DFT results

According to HSE06, La2AsTe [Cmme] has an atomic volume of 31.6 Å³/atom. According to PET-OMAD-S (machine-learned potential), Pb7SnS6Se2 [C2/m, no. 12] ((100) biaxial strain, ε = -1%) has an atomic volume of 25.9 Å³/atom. According to r2SCAN, Y4Co3Zn [Pmm2, no. 25] ((010) biaxial strain, ε = +0.5%) (remark: doubtful: it relaxed to a cell whose proportions differ from the given one's by over 8%) has an atomic volume of 21.8 Å³/atom. At the optPBE-vdW level, Zr4CuIn3 [P4/mmm, no. 123] shows an atomic volume of 21.1 Å³/atom. According to PBEsol, Cu2CdGeS2Te2 [P1] has an atomic volume of 23.5 Å³/atom. According to r2SCAN, niobium diarsenide [C2/m, no. 12] (initial space group C2/m) has an atomic volume of 18.2 Å³/atom. In experiments on it, the volume is 18.01 Å³/atom (295 K, diffraction). According to MACE-MPA-0 (machine-learned potential), Li2AgIn [F-43m] has an atomic volume of 18.1 Å³/atom. Experiment gives Li2AgIn (F-43m) a volume of 17.74 Å³/atom (diffraction). At the PBEsol level, KNaNb2O6 [Amm2] shows an atomic volume of 12.6 Å³/atom. At the PBEsol level, Fe2Co3Pt [P-3m1] shows an atomic volume of 11.6 Å³/atom. At the PBEsol level, TiMo2Cu [P4mm, no. 99] shows an atomic volume of 14.5 Å³/atom. At the r2SCAN level, Rb2ZrClBr5 [I4mm, no. 107] shows an atomic volume of 33.9 Å³/atom. At the vdW-DF3-opt2 level, Sc2Te3 [Fddd] (at 2 GPa) shows an atomic volume of 27.8 Å³/atom. Experimentally, Sc2Te3 (Fddd) at ambient pressure has a volume of 29.41 Å³/atom (298 K, diffraction).